When tetragonal GaAuTe₂ (I4̄2d) (on the lattice of AuAlTe2) is calculated with DFT (PBEsol) (remark: without LO-TO splitting), the highest phonon wavenumber at q = 0 (without LO–TO splitting) is 199 cm-1. We ran PET-OMat-S (machine-learned potential) on rhombohedral Ga (R3̄m) (remark: without LO-TO splitting) and found that its highest phonon wavenumber at q = 0 (without LO–TO splitting) is 249 cm-1. In the lab, Ga (Cmce) shows a highest zone-centre phonon of 246 cm⁻¹ (Raman scattering). When rhombohedral ordered AlAs₀.₂Sb₀.₈ (R3m) is calculated with DFT (r2SCAN) (remark: without LO-TO splitting), the highest phonon wavenumber at q = 0 (without LO–TO splitting) is 361 cm-1. We ran DFT (LDA) on YAgGe2S4 (P2/m) (remark: without LO-TO splitting) and found that its highest phonon wavenumber at q = 0 (without LO–TO splitting) is 299 cm-1. When trigonal Ca₂SF₂ (P3̄m1) (+3% shear strain between [0001] and [1-100]) is calculated with hybrid DFT (HSE06) (remark: without LO-TO splitting), the highest phonon wavenumber at q = 0 (without LO–TO splitting) is 332 cm-1. We ran MACE-MPA-0 (machine-learned potential) on tetragonal InPO₄ (I4̄) (remark: without LO-TO splitting) and found that its highest phonon wavenumber at q = 0 (without LO–TO splitting) is 970 cm-1. We ran AM05 on tetragonal ordered Mg₀.₅Cd₀.₂₅Zn₀.₂₅O (I4̄2m) (remark: without LO-TO splitting) and found that its highest phonon wavenumber at q = 0 (without LO–TO splitting) is 524 cm-1. We ran DFT (PBEsol) on cubic AlYF₆ (Fm3̄m) (on the lattice of YGaF6) (remark: without LO-TO splitting) and found that its highest phonon wavenumber at q = 0 (without LO–TO splitting) is 585 cm-1. We ran HSE06+D3 on cubic SiF₄ (I4̄3m) (at 4 GPa) (remark: without LO-TO splitting) and found that its highest phonon wavenumber at q = 0 (without LO–TO splitting) is 989 cm-1. When hexagonal ordered Ti₂Ga₀.₅In₀.₅ (P6̄m2) is calculated with hybrid DFT (HSE06) (remark: without LO-TO splitting), the highest phonon wavenumber at q = 0 (without LO–TO splitting) is 305 cm-1. We ran DFT (r2SCAN) on Ni2Ga2Sn (P-3m1) (-1.5% biaxial strain in the (0001) plane) (remark: without LO-TO splitting) and found that its highest phonon wavenumber at q = 0 (without LO–TO splitting) is 258 cm-1. When Rb2KIrCl6 (I4/m) is calculated with DFT (PBEsol) (remark: without LO-TO splitting), the highest phonon wavenumber at q = 0 (without LO–TO splitting) is 338 cm-1. We ran DFT (PBEsol) on tetragonal AgCuZr (P4/nmm) (remark: without LO-TO splitting) and found that its highest phonon wavenumber at q = 0 (without LO–TO splitting) is 223 cm-1. We ran non-SCC DFTB (tight binding) on zinc-blende BN (+3.6% uniaxial strain along [001]) (remark: without LO-TO splitting) and found that its highest phonon wavenumber at q = 0 (without LO–TO splitting) is 838 cm-1. In experiments on unstrained BN (zinc blende (cubic), F-43m), the highest zone-centre phonon is 1056 cm⁻¹ (Raman scattering). We ran DFT (PBEsol) on LuInB2O6 (R-3) (remark: without LO-TO splitting) and found that its highest phonon wavenumber at q = 0 (without LO–TO splitting) is 1222 cm-1. When MnCo2Ge (Fm-3m) is calculated with DFT (r2SCAN) (remark: without LO-TO splitting), the highest phonon wavenumber at q = 0 (without LO–TO splitting) is 283 cm-1. We ran PET-OMat-S (machine-learned potential) on IrCo3GeSi3 (R3) (remark: without LO-TO splitting) and found that its highest phonon wavenumber at q = 0 (without LO–TO splitting) is 393 cm-1. When Heusler ZrPd2Al (Fm-3m) (+3% biaxial strain in the (001) plane, other dimensions held) is calculated with EAM (force field) (remark: without LO-TO splitting), the highest phonon wavenumber at q = 0 (without LO–TO splitting) is 197 cm-1. When full-Heusler AlCo₂Mn (+2.4% biaxial strain in the (111) plane) is calculated with DFT (r2SCAN) (remark: without LO-TO splitting), the highest phonon wavenumber at q = 0 (without LO–TO splitting) is 359 cm-1. We ran DFT (r2SCAN) on tetragonal HgTiHf (P4/nmm) (on the lattice of HfTiAg) (remark: without LO-TO splitting) and found that its highest phonon wavenumber at q = 0 (without LO–TO splitting) is 262 cm-1. When hexagonal AgCl (P6₃mc) is calculated with DFT (PBEsol) (remark: without LO-TO splitting), the highest phonon wavenumber at q = 0 (without LO–TO splitting) is 210 cm-1. In experiments on AgCl (Fm-3m), the highest zone-centre phonon is 119 cm⁻¹ (25 K, far-infrared reflection). When orthorhombic Sc₂Se₃ (Pnma) (+3% biaxial strain in the (001) plane) is calculated with SevenNet-0 (machine-learned potential) (remark: without LO-TO splitting), the highest phonon wavenumber at q = 0 (without LO–TO splitting) is 240 cm-1. When CoNiCu (I4mm) is calculated with EAM (force field) (remark: without LO-TO splitting), the highest phonon wavenumber at q = 0 (without LO–TO splitting) is 270 cm-1. We ran hybrid DFT (HSE06) on cubic ZnSc₃S (Pm3̄m) (remark: without LO-TO splitting) and found that its highest phonon wavenumber at q = 0 (without LO–TO splitting) is 535 cm-1. When MgAlIn2 (I-4m2) (-1.5% biaxial strain in the (001) plane) is calculated with DFT (r2SCAN) (remark: without LO-TO splitting), the highest phonon wavenumber at q = 0 (without LO–TO splitting) is 207 cm-1. When Sc2SnO (R-3m) is calculated with SevenNet-0 (machine-learned potential) (remark: without LO-TO splitting), the highest phonon wavenumber at q = 0 (without LO–TO splitting) is 329 cm-1. We ran SevenNet-l3i5 (machine-learned potential) on NbZrTi2N4 (Pmm2) (remark: without LO-TO splitting) and found that its highest phonon wavenumber at q = 0 (without LO–TO splitting) is 706 cm-1. When tetragonal GaInSbN (P4/nmm) is calculated with HISS (remark: without LO-TO splitting), the highest phonon wavenumber at q = 0 (without LO–TO splitting) is 600 cm-1. When orthorhombic GaNi₄Hf (Cmmm) is calculated with SevenNet-0 (machine-learned potential) (remark: without LO-TO splitting), the highest phonon wavenumber at q = 0 (without LO–TO splitting) is 385 cm-1. When trigonal GePb₂Te₃ (P3̄m1) (at 2 GPa) is calculated with PET-OMAD-S (machine-learned potential) (remark: without LO-TO splitting), the highest phonon wavenumber at q = 0 (without LO–TO splitting) is 148 cm-1. When In3Se2S2 (C2/m) (-3% biaxial strain in the (001) plane) is calculated with DFT (PBEsol) (remark: without LO-TO splitting), the highest phonon wavenumber at q = 0 (without LO–TO splitting) is 247 cm-1. When trigonal In₂GeSTe₂ (P3m1) is calculated with DFT (LDA) (remark: without LO-TO splitting), the highest phonon wavenumber at q = 0 (without LO–TO splitting) is 179 cm-1.